C14H6Br4F4I2N6 (P-1): theory against experiment

Volume. Calculations give 14.64 Å³/atom with r2SCAN+rVV10. Measurements give 15.10 Å³/atom (120 K, diffraction).